Calculated properties

PBE predicts that BaCuVS4 in P4/nbm, No. 125 has a magnetic moment of 0.0 μB/atom.
r2SCAN+rVV10 gives CrGeTe3 in R-3, No. 148 a magnetic moment of 0.6 μB/atom. As measured, CrGeTe3 (R-3) has a net moment of 0.6 μB/atom (roughly, at 2 K, by SQUID magnetometry, on a single crystal).
r2SCAN predicts that WOCl3 in P-421m, No. 113 has a magnetic moment of 0.0 μB/atom.
PBE predicts that NaSiH3 in Pnma, No. 62 has a magnetic moment of 0.0 μB/atom.